First-principles data

We ran SevenNet-l3i5+D3(BJ) (machine-learned potential) on SiSe2 [Ibam] (at 6 GPa) (remark: doubtful: it relaxed to a cell whose proportions differ from the given one's by over 8%; without LO-TO splitting) and found that its maximum zone-center phonon frequency (no LO-TO splitting) is 535 cm^-1. Experimentally, SiSe2 (bulk chain structure of edge-sharing tetrahedra, Ibam) at ambient pressure has a highest zone-centre phonon of 515 cm⁻¹ (Raman).